Calculated properties

SnPtS2Se2 in Pm by MACE-MPA-0+D3(BJ) (machine-learned potential) => volume 22 Å³ per atom
B2 AuZn in Pm-3m by PBE => volume 16 Å³ per atom [experiment: volume = 16.23 Å³/atom (diffraction)]
Ta2O5 in Cmmm by MACE-MPA-0 (machine-learned potential) => volume 14 Å³ per atom [experiment: Ta2O5 (Pmmm): volume = 12.73 Å³/atom (diffraction)]
HfSnTe2Se2 in C2 by PBE => volume 38 Å³ per atom